P4S3 (R3m) / HSE06 / calculated band gap 3.20 eV
CaIn7Sn (Cm) / r²SCAN / calculated band gap 0.00 eV
cadmium thiogallate (CdGa2S4) / r²SCAN / calculated band gap 2.71 eV [measured: band gap 3.44 eV]
Pd2Sb (P63/mmc) / r²SCAN / calculated band gap 0.00 eV
In2Sn17 (P1) / HSE06 / calculated band gap 0.93 eV
CuAlSi2As4 (I-42m) / HSE06 / calculated band gap 0.70 eV
Cs4(N3)3Br (P4/mbm) / HSE06 / calculated band gap 5.31 eV
Tl3VSe4 (I-43m) / HSE06 / calculated band gap 2.30 eV